According to vdW-DF2, ε-FeSi (-4.5% uniaxial strain along [111]) (remark: without LO-TO splitting) has a highest phonon wavenumber at q = 0 (without LO–TO splitting) of 480 cm⁻¹. When unstrained FeSi (cubic B20, P213) is measured, the highest zone-centre phonon is 436 cm⁻¹ (Raman scattering). At the GGA-PBE level, β-Ge3N4 (space group P63/m) (+3.6% uniaxial strain along [1-100]) shows a theoretical VBM–CBM gap of 1.94 eV. At the GGA-PBE level, ScYAl2N4 (space group P4/mmm) shows a me* of 0.30 m_0. At the PBE+D2 level, cassiterite (SnO2) (remark: doubtful: it includes the strain energy of another functional's geometry) shows a heat of formation of -1.79 eV per atom. Measurements on it find a formation enthalpy of -581 kJ/mol (cassiterite, 298 K). According to HSE06 hybrid DFT, ordered YSc0.5In0.5N2 (space group P2/m) (-2.4% biaxial strain in the (001) plane) has a theoretical smallest valence-to-conduction band gap at the same k-point of 1.731 eV. At the GGA-PBE level, InAl2P2N (space group P3m1) shows a minimum optical phonon frequency ω_min at the Γ point (imaginary modes negative) of 61.55 cm⁻¹. At the PBE0@PBE level, ordered Cd0.5Mg0.5S0.5Se0.5 (space group Pmm2) shows a theoretical VBM–CBM gap of 3.14 eV. According to PBE+D3, α-quartz SiO2 (space group P3221) (remark: doubtful: it includes the strain energy of another functional's geometry) has a heat of formation of -2.84 eV per atom. When it is measured, the formation enthalpy is -911 kJ/mol (α-quartz, 298 K). According to SevenNet-0 (machine-learned potential), B3 AlP (remark: without LO-TO splitting) has a highest phonon wavenumber at q = 0 (without LO–TO splitting) of 381 cm⁻¹. When it is measured, the zone-centre TO phonon is 439.4 cm⁻¹ (zincblende, single crystal). At the GGA-PBE level, CaMgZnN2 (space group P2/c) (on the lattice of SrMgZnN2) shows a directionally averaged hole effective mass (harmonic mean) of 0.325 m_0. At the DFT-LDA level, SbVTe4 (space group P-6m2) shows a magnetic moment per atom of 0.13 μ_B/atom. According to DFT-LDA, Cs2TaNbO6 (space group P4/mmm) has a me* of 0.40 m_0.